rock-salt ScAs | DFT (LDA) | νH: 0.246 | polycrystalline longitudinal sound velocity: 5.924 km s⁻¹ | transverse sound velocity vt of the polycrystalline aggregate: 3.438 km s⁻¹ | elastic-constant Debye temperature TD: 424.0 K
rock-salt CdS | DFT-r2SCAN | νH: 0.298 | polycrystalline longitudinal sound velocity: 4.774 km s⁻¹ | transverse sound velocity vt of the polycrystalline aggregate: 2.561 km s⁻¹ | elastic-constant Debye temperature TD: 311.8 K; vs experimental value: CdS (P63mc): Poisson's ratio = 0.364 (isotropic average of measured elastic constants), transverse speed of sound = 1.8 km/s (300 K), Debye temperature = 210 K (300 K); CdS (wurtzite, P63mc): longitudinal speed of sound = 4.24 km/s
cubic SrSnO3 (Pm-3m) | DFT-r2SCAN | νH: 0.246 | polycrystalline longitudinal sound velocity: 6.952 km s⁻¹ | transverse sound velocity vt of the polycrystalline aggregate: 4.036 km s⁻¹ | elastic-constant Debye temperature TD: 560.6 K
YNiSb (F-43m) | DFT-r2SCAN | νH: 0.243 | polycrystalline longitudinal sound velocity: 5.045 km s⁻¹ | transverse sound velocity vt of the polycrystalline aggregate: 2.939 km s⁻¹ | elastic-constant Debye temperature TD: 350.9 K
PdSe2 (Pa-3) | DFT-PBE | νH: 0.404 | polycrystalline longitudinal sound velocity: 3.875 km s⁻¹ | transverse sound velocity vt of the polycrystalline aggregate: 1.554 km s⁻¹ | elastic-constant Debye temperature TD: 191.4 K
LiPd7 (Fm-3m) | DFT-r2SCAN | νH: 0.365 | polycrystalline longitudinal sound velocity: 4.612 km s⁻¹ | transverse sound velocity vt of the polycrystalline aggregate: 2.127 km s⁻¹ | elastic-constant Debye temperature TD: 291.2 K
InP | r²SCAN+D3(BJ) | νH: 0.290 | empirically predicted hardness HV: 5.242 GPa | polycrystalline longitudinal sound velocity: 4.959 km s⁻¹ | transverse sound velocity vt of the polycrystalline aggregate: 2.698 km s⁻¹ | elastic-constant Debye temperature TD: 304.9 K; vs experimental value: Poisson's ratio = 0.36, Knoop hardness = 535 kgf/mm² (zincblende, 300 K), longitudinal speed of sound = 4.99 km/s, transverse speed of sound = 3.1 km/s, Debye temperature = 322 K (referred to 0 K)
Si | DFT-PBEsol | νH: 0.230 | empirically predicted hardness HV: 9.304 GPa | polycrystalline longitudinal sound velocity: 8.702 km s⁻¹ | transverse sound velocity vt of the polycrystalline aggregate: 5.150 km s⁻¹ | elastic-constant Debye temperature TD: 624.9 K; vs experimental value: Poisson's ratio = 0.28 (cubic), microindentation hardness = 11.27 GPa, longitudinal speed of sound = 9.04 km/s, transverse speed of sound = 5.35 km/s (298 K, isotropic average from elastic moduli), Debye temperature = 645 K (compiled low-temperature limit)
NbN (Fm-3m) | vdW-DF-cx | νH: 0.319 | polycrystalline longitudinal sound velocity: 7.749 km s⁻¹ | transverse sound velocity vt of the polycrystalline aggregate: 3.994 km s⁻¹ | elastic-constant Debye temperature TD: 604.7 K; vs experimental value: Poisson's ratio = 0.26 (sound velocity), Debye temperature = 363 K (calorimetric, heat capacity); NbN (hexagonal epsilon-NbN, P63/mmc): longitudinal speed of sound = 8.77 km/s (ceramic, 300 K, ultrasonic interferometry), transverse speed of sound = 4.91 km/s (ceramic, 300 K, ultrasonic interferometry)
RbBiO3 (Pm-3m) | DFT (LDA) | νH: 0.186 | polycrystalline longitudinal sound velocity: 5.091 km s⁻¹ | transverse sound velocity vt of the polycrystalline aggregate: 3.160 km s⁻¹ | elastic-constant Debye temperature TD: 417.7 K
cubic ScN | DFT-PBE | νH: 0.189 | polycrystalline longitudinal sound velocity: 9.814 km s⁻¹ | transverse sound velocity vt of the polycrystalline aggregate: 6.080 km s⁻¹ | elastic-constant Debye temperature TD: 884.9 K; vs experimental value: Debye temperature = 721 K
quartz (SiO2) (P3221) | DFT-PBEsol (remark: doubtful) | νH: 0.082; vs experimental value: Poisson's ratio = 0.084 (alpha quartz)
GeTiO3 (Pm-3m) | DFT-r2SCAN | νH: 0.300 | polycrystalline longitudinal sound velocity: 8.094 km s⁻¹ | transverse sound velocity vt of the polycrystalline aggregate: 4.324 km s⁻¹ | elastic-constant Debye temperature TD: 638.1 K
LaB6 (Pm-3m), on the lattice of YB6 | BLYP | νH: 0.210 | polycrystalline longitudinal sound velocity: 8.909 km s⁻¹ | transverse sound velocity vt of the polycrystalline aggregate: 5.394 km s⁻¹ | elastic-constant Debye temperature TD: 823.9 K; vs experimental value: unstrained LaB6 (Pm-3m): Poisson's ratio = 0.2, Debye temperature = 885 K
BaTaO3 (Pm-3m) | revPBE | νH: 0.272 | polycrystalline longitudinal sound velocity: 5.782 km s⁻¹ | transverse sound velocity vt of the polycrystalline aggregate: 3.238 km s⁻¹ | elastic-constant Debye temperature TD: 443.0 K
AlIn3N4 (Pm-3m), same cell size and shape as ScIn3N4 | DFT-r2SCAN | νH: 0.240 | polycrystalline longitudinal sound velocity: 6.321 km s⁻¹ | transverse sound velocity vt of the polycrystalline aggregate: 3.696 km s⁻¹ | elastic-constant Debye temperature TD: 527.0 K